Calculated properties

corundum-type V2O3 (R-3c) / PBEsol+U / net magnetization: 0.80 μB/atom
Co<sub>3</sub>RhO<sub>8</sub> (R-3m, rhombohedral) / rVV10 / net magnetization: 0.16 μB/atom
L21 MnCo<sub>2</sub>Sn, ε<sub>biax</sub> = +3% in the (001) plane, all other strains zero / r²SCAN / net magnetization: 1.35 μB/atom [observed: unstrained MnCo2Sn (Fm-3m): saturation moment per atom 1.27 μB (saturation magnetisation)]
GdSc<sub>4</sub> (I4/mmm, tetragonal) / HSE / net magnetization: 0.58 μB/atom
MnGa (Cmcm, orthorhombic), +3.6% [100]/[010] shear strain / r2SCAN+rVV10 / net magnetization: 1.66 μB/atom
MnGa<sub>4</sub> (Im-3m, cubic), biaxial ε<sub>∥</sub> = -1%, (111) plane / rMS-RPBEl / net magnetization: 0.00 μB/atom
TaRhCo<sub>4</sub> (F-43m, cubic) / OFR2 / net magnetization: 1.02 μB/atom
CoPdAg<sub>2</sub>In (P3m1, trigonal) / TASK / net magnetization: 0.44 μB/atom
MnPt (Pmma, orthorhombic) / r2SCAN-L (remark: not the ground state) / net magnetization: 2.24 μB/atom
Cd<sub>2</sub>MnI<sub>5</sub>Cl (Cm, monoclinic), +3% uniaxial deformation along [100], cell otherwise fixed / HSE / net magnetization: 0.56 μB/atom
WCu<sub>3</sub> (Pm-3m, cubic) / r²SCAN / net magnetization: 0.35 μB/atom
L12 FePt3 (Pm-3m), -1.6% biaxial strain in the (001) plane / r2SCAN+SOC (remark: not the ground state) / net magnetization: 1.15 μB/atom [observed: unstrained FePt3 (disordered, Fm-3m): saturation moment per atom 1 μB (disordered by plastic deformation, 24.9 at.% Fe)]
Mn<sub>2</sub>CoAl (F-43m, cubic), -0.5% axial strain in the [001] direction / mBJ / net magnetization: 1.97 μB/atom [observed: Mn2CoAl (F-43m): net moment 0.482 μB/atom (on a polycrystal)]
RuNO<sub>2</sub>F<sub>6</sub> (Cmmm, orthorhombic) / r2SCANh / net magnetization: 0.30 μB/atom
Ba2MnTeO6 (Fm-3m), +1.5% biaxial strain in the (001) plane, other dimensions held / HSE (remark: not the ground state) / net magnetization: 0.50 μB/atom
Fe<sub>3</sub>PtPd<sub>2</sub> (Cmmm, orthorhombic) / HSE (remark: doubtful: it relaxed to a cell whose proportions differ from the given one's by over 8%) / net magnetization: 1.85 μB/atom
Re<sub>2</sub>CoGa (F-43m, cubic) / WC / net magnetization: 0.41 μB/atom
L10 FePt (P4/mmm), +3% uniaxial strain along [100] / r2SCAN+SOC / net magnetization: 1.80 μB/atom [observed: unstrained FePt (P4/mmm): net moment 1.7 μB/atom]
CaVZnF<sub>6</sub> (P312, trigonal), ε<sub>biax</sub> = +3.6% in the (0001) plane, all other strains zero / GGA-PBEsol / net magnetization: 0.33 μB/atom
Sc<sub>2</sub>MnAgC (P4/mmm, tetragonal), +1% axial strain in the [001] direction / GGA-PBEsol / net magnetization: 0.00 μB/atom
Fr<sub>2</sub>CuF<sub>5</sub> (P4/mmm, tetragonal) / MVS / net magnetization: 0.22 μB/atom
Co<sub>2</sub>RhAl<sub>3</sub> (P4/mmm, tetragonal) / GGA-PBEsol / net magnetization: 0.03 μB/atom
Ni<sub>5</sub>Al (Cmmm, orthorhombic), -4.5% axial strain in the [001] direction / HSE / net magnetization: 0.51 μB/atom
AgCr4NiS8 (F-43m) / DFT-LDA / net magnetization: 0.64 μB/atom
MnNiSe<sub>2</sub> (P-4m2, tetragonal) / rVV10 / net magnetization: 0.15 μB/atom
Mn<sub>2</sub>RhB<sub>2</sub> (Cmmm, orthorhombic), +1.5% [010]/[001] shear strain / DFT-LDA / net magnetization: 0.96 μB/atom
Ba<sub>2</sub>RuZnO<sub>6</sub> (Fm-3m, cubic), -1% axial strain in the [111] direction / r²SCAN (remark: not the ground state) / net magnetization: 0.20 μB/atom
FeNi<sub>4</sub> (Immm, orthorhombic), ε<sub>biax</sub> = +3% in the (100) plane, all other strains zero / WC / net magnetization: 1.08 μB/atom [observed: unstrained Ni0.8Fe0.2 (alloy, Fm-3m): saturation moment per atom 1 μB]
A15 V3Au (Pm-3n), on the lattice of V3Ga / GGA-PBEsol / net magnetization: 0.00 μB/atom
MnFeZn<sub>4</sub> (P4/mmm, tetragonal), -0.8% axial strain in the [100] direction / vdW-DF / net magnetization: 0.89 μB/atom
Ag<sub>2</sub>MnSnSe<sub>4</sub> (I-42m, tetragonal), cell parameters taken from Ag<sub>2</sub>CdSnSe<sub>4</sub> / HISS / net magnetization: 0.62 μB/atom
Fr<sub>2</sub>Mn<sub>2</sub>BrCl<sub>5</sub> (Amm2, orthorhombic), +2.4% uniaxial deformation along [100], cell otherwise fixed / HSE (remark: not the ground state) / net magnetization: 1.00 μB/atom